Compound & Symmetry & System & Method & Remark & Result & experimental value \\
\hline
Ag2Cu3Al & - & (001) film, about 13 Å thick (on the ordered crystal's own axes) & DFT-PBEsol & - & lattice constant a 2.803 Å; lattice constant b 4.477 Å; mean distance to the nearest neighbour 2.557 Å; height between the outermost atoms 11.00 Å & - \\
ZnIn6SiN8 & P-42m & Sb-on-Si substitution (Sb(Si)), 1 in 4 & PET-OMat-S (machine-learned potential) & - & substitution energy 3.65 eV & - \\
Ba3Y4O9 & R3 & Au-on-Y substitution (Au(Y)) (site 4 of 4), 25% Au & hybrid DFT (HSE06) & doubtful & calculated widest gap near the Fermi level 2.204 eV & undoped Ba3Y4O9 (R3): band gap = 5.59 eV (powder, diffuse reflectance) \\
Sn & Pa-3 & (110) surface, 6.4 Å film & DFT (LDA) & doubtful: the cells may differ in a second way, such as a distortion that only some of them made, so their differences needn't come from the stated change & work function 4.29 eV & Sn (β (white tin), I41/amd): work function = 4.3 eV (photoelectric) \\
ZrTe & P4/nmm & sheet, 1 layer & vdW-DF3-opt2 & - & work function 3.80 eV & - \\
Ni3CuAl2 & P4/mmm & neutral antisite Ni on the Cu sublattice (Ni(Cu)), 24-atom cell & WC & doubtful: the average over energy may be far from the value at the Fermi level itself, and can even change the other way & density of states within about 0.4 eV of the Fermi level 0.578 states/eV per atom & - \\
RbCuTe3 & C2/c & Zn substituting for Cu, 1 in 6 & r²SCAN+SOC & doubtful: it includes the strain energy of another functional's geometry & substitution energy -0.46 eV & - \\
CaLaY2Ru & P4/mmm & neutral antisite Ca on the La sublattice (Ca(La)), 30-atom cell, from the pure elements & PET-OMAD-S (machine-learned potential) & - & formation energy 0.16 eV & - \\
Sr2SeBr2 & - & S substituting for Br in a sheet, 1 in 14 & SevenNet-l3i5 (machine-learned potential) & - & substitution energy 1.96 eV & - \\
PbSnSSe & Cm & (010) surface, 12.6 Å film & DFT (LDA) & - & electron affinity 3.86 eV & - \\
Sr2CdO3 & P-3m1 & (11-20) facet, 10.6 Å film & r²SCAN+D4 & - & electron affinity 1.78 eV & - \\
Mg4CuZn & - & (100) film, about 13 Å thick, with In for the outermost Mg & DFT (r2SCAN) & - & work function 4.24 eV & - \\
lanarkite-type lead oxymolybdate & - & H-on-O substitution (H(O)) (site 3 of 4), 1 in 20 & DFT-PBEsol & - & net spin moment of the cell 1 μB & - \\
Ba2Bi5As & Cm & - & MACE-MPA-0 (machine-learned potential) & - & volume 37.0 Å³ per atom & - \\
Mg3Zn4O7 & Imm2 & neutral vacant O site (Va(O)) (site 3 of 4), 28-atom cell & RS-DDH & - & calculated widest gap near the Fermi level 3.355 eV; calculated gap between filled and empty levels 3.355 eV & - \\
hexagonal lanthanum tribromide & - & - & vdW-DF2 & - & calculated widest gap near the Fermi level 2.860 eV; calculated gap between filled and empty levels 2.860 eV & band gap = 5.9 eV \\